Calculations on the point defect Fe_{Mo} (next to 6 Te) in Mo₂SSeTe₂ (P3m1, No. 156) (1 in 8) with r2SCAN+rVV10 yield a cell length a of 3.379 angstrom, a length of lattice vector c of 13.48 angstrom, a mean dopant-site bond length (CN = 6) of 2.649 angstrom and a relative change in mean atomic volume of -0.382 %.
Calculations on the point defect V_{S}× in B₂CS (R3m, No. 160) (28-atom cell, from the pure elements) with PBEsol yield a formation energy of 2.48 eV.
Calculations on an ultrathin sheet of 4H-SnS₂ (3 layers) with HSE06@PBE yield a computed Eg^dir of 2.369 eV. In the lab, bulk SnS2 (CdI2 type, P-3m1) shows a smallest direct gap of 2.88 eV (single crystal, forbidden direct transitions, optical absorption).
Calculations on SnSeS (P1) with HSE06@PBE yield a computed Eg^dir of 1.666 eV.
With PBE, we obtain for Bi₂O₂Se (I4/mmm, No. 139) a cell length a of 3.927 angstrom and a length of lattice vector c of 12.41 angstrom. When Bi2O2Se (I4/mmm) is measured, a = 3.891, c = 12.213 Å (diffraction).
Calculations on the (001) surface of scheelite-type LuVO4 (I41/a) (11.0 Å film) with PBEsol yield a VBM depth below vacuum of 7.39 eV.
With PBE, we obtain for Al₃Ag (Pm3̄m, No. 221) a V/N of 16.9 Å3/atom.
Calculations on the point defect Pb_{Sc} in ScGaAlInO₆ (R3, No. 146) (1 in 4) with r2SCAN+rVV10 yield a net spin magnetic moment per cell of 1 μ_B and a largest on-site spin moment of 0.164 μ_B.